[DFT (PBEsol)] Ce2ZrO6(10-10) surface (P-3m1), 6.6 Å film: valence band maximum below the vacuum level = 5.79 eV
[DFT (PBE)] Zn2SSe(11-20) surface (R3m), 3.9 Å film: valence band maximum below the vacuum level = 5.89 eV
[DFT (PBEsol)] CdHg2Te3(010) surface (Imm2), 20.8 Å film: valence band maximum below the vacuum level = 4.99 eV
[rev-vdW-DF2] r-BN (R3m), sheet, 1 layer: valence band maximum below the vacuum level = 5.97 eV
[rev-vdW-DF2] HfO2 (hafnium dioxide) (P42/nmc), (100) facet, 10.8 Å film: valence band maximum below the vacuum level = 6.05 eV
[DFT (PBE)] SnSi2Ge3(11-20) surface (P3m1), 6.1 Å film, hydrogen-capped: valence band maximum below the vacuum level = 4.69 eV
[HSE06@PBE] tetradymite-type Bi2Se2Te, freestanding sheet, 3 layers: valence band maximum below the vacuum level = 5.68 eV
[DFT (LDA)] MoSeTe (P-3m1), freestanding sheet, 1 layer (remark: doubtful): valence band maximum below the vacuum level = 5.01 eV
[hybrid DFT (HSE06)] PbCl2 (lead dichloride), freestanding sheet: valence band maximum below the vacuum level = 7.95 eV
[DFT (LDA)] SnBiSbTe4 (R3m), freestanding sheet, 2 layers: valence band maximum below the vacuum level = 5.06 eV
[DFT (LDA)] cubic tricesium hexafluoroaluminate(110) surface, 9.8 Å film: valence band maximum below the vacuum level = 6.71 eV
[hybrid DFT (HSE06)] NaCl-type barium sulphide(110) surface, 6.7 Å film: valence band maximum below the vacuum level = 4.00 eV; vs lab value: BaS (cubic, Fm-3m): ionisation energy 4.9 eV (298 K, photoelectric threshold)
[rVV10] Ge2SSe (P21/m), freestanding sheet, 4 layers: valence band maximum below the vacuum level = 4.93 eV; vs lab value: Ge2SSe (alloy, Pnma): ionisation energy 5.6 eV (XPS)
[DFT (r2SCAN)] Au2S3 (digold trisulfide) (Fdd2), (010) facet, 10.6 Å film: valence band maximum below the vacuum level = 5.36 eV
[DFT (PBEsol)] Ge5C(100) surface (I-4m2), 5.6 Å film, hydrogen-capped: valence band maximum below the vacuum level = 3.95 eV
[DFT (PBEsol)] monoclinic lithium carbonate(001) surface, 8.7 Å film: valence band maximum below the vacuum level = 6.15 eV
[RPBE] anatase-type zirconium oxide(110) surface, 4.2 Å film: valence band maximum below the vacuum level = 5.13 eV
[vdW-DF-cx] CdHgS2(11-20) surface (P3m1), 4.1 Å film: valence band maximum below the vacuum level = 5.94 eV
[PBE0@PBE] Al2GaP2As (Imm2), (010) surface, 3.9 Å film: valence band maximum below the vacuum level = 6.41 eV
[DFT (PBEsol)] MgZn3O4(010) surface (Amm2), 7.8 Å film (remark: doubtful: the cell's symmetry or starting geometry may have kept it from a lower structure): valence band maximum below the vacuum level = 5.93 eV
[DFT (PBEsol)] BiSbSe3(100) surface (Pnma), 11.6 Å film: valence band maximum below the vacuum level = 5.23 eV
[DFT (PBEsol)] In3Al2P2As3(010) surface (Cm), 6.2 Å film: valence band maximum below the vacuum level = 5.28 eV
[rev-vdW-DF2] 4H-germanium(0001) surface (P63/mmc), 6.7 Å film, hydrogen-capped: valence band maximum below the vacuum level = 4.78 eV
[LDA+U] TiGeO4(100) surface (Pmn21), 5.8 Å film: valence band maximum below the vacuum level = 8.04 eV
[PBE+D3(BJ)] InGa5Se4S2 (Cm), freestanding sheet, 1 layer (remark: doubtful): valence band maximum below the vacuum level = 5.94 eV
[DFT (PBEsol)] ZrGeO4 (zirconium germanate) (C2/m), (100) facet, 16.9 Å film: valence band maximum below the vacuum level = 6.76 eV
[DFT (r2SCAN)] InGa2Te3, sheet: valence band maximum below the vacuum level = 5.53 eV
[DFT (r2SCAN)] SnO2 (P3121), (0001) surface, 10.4 Å film: valence band maximum below the vacuum level = 7.68 eV; vs lab value: SnO2 (rutile, P42/mnm): ionisation energy 8.5 eV
[DFT (PBEsol)] ZrPtGe(110) surface (F-43m), 10.8 Å film: valence band maximum below the vacuum level = 4.04 eV
[DFT (LDA)] HfZr2S6(11-20) surface (P-3m1), 7.0 Å film: valence band maximum below the vacuum level = 5.86 eV
[HSEsol] Sn2GeSeTe2(11-20) surface (P3m1), 4.3 Å film: valence band maximum below the vacuum level = 5.20 eV
[PBE0@PBE] CdZnS2(11-20) surface (P3m1), 3.9 Å film: valence band maximum below the vacuum level = 7.40 eV